zinc-blende GaAs (space group F-43m) by DFT (r2SCAN) → V/N 23 Å^3/atom; vs measured: volume = 22.59 Å³/atom (diffraction)
orthorhombic Co₂Ni₄P₃ (space group Amm2) by DFT (PBE) → V/N 11 Å^3/atom
monoclinic AlCu (space group P2₁/m) by MACE-MPA-0 (machine-learned potential) → V/N 14 Å^3/atom; vs measured: AlCu (C2/m): volume = 14.03 Å³/atom (diffraction)
orthorhombic cupric sulfide (space group Cmcm) by PET-OMAD-S (machine-learned potential) → V/N 16 Å^3/atom; vs measured: volume = 16.71 Å³/atom (8 K, diffraction)
tetragonal Sn₃Ge (space group P4̄m2) by DFT (PBE) → V/N 33 Å^3/atom
Si4Ge3C (space group P-43m) by DFT (PBE) → V/N 18 Å^3/atom
Na8Ti3SnO12 (space group C2) by DFT (PBEsol) → V/N 11 Å^3/atom
tetragonal PZT 50/50 (Pb₂ZrTiO₆) (space group P4mm) by DFT (PBE) → V/N 14 Å^3/atom